First-principles data

Formula  Space group  Case  Theory  Result  experimental value
germanium(II) selenide (GeSe)  -  sheet, isotropic in-plane strain of +1.5%  PET-OMAD-S (machine-learned potential)  lowest optical phonon frequency at Γ (imaginary shown as negative) 73.23 cm-1  -
orthorhombic NiMnCl4  Cmmm  -  PBE  lowest optical phonon frequency at Γ (imaginary shown as negative) 35.15 cm-1  -
anatase-type tin(IV) oxide  -  (001) in-plane biaxial strain of +2.4%, no out-of-plane cell relaxation  PBEsol  conduction-band effective mass 0.21 m_0  unstrained SnO2 (P42/mnm): electron mass = 0.3 m_e (density-of-states)
hexagonal gallium monophosphide  -  -  PBE0  computed minimum vertical band gap 2.901 eV  GaP (P63mc): band gap = 2.19 eV (nanostructure, film, 10 K, photoluminescence excitation)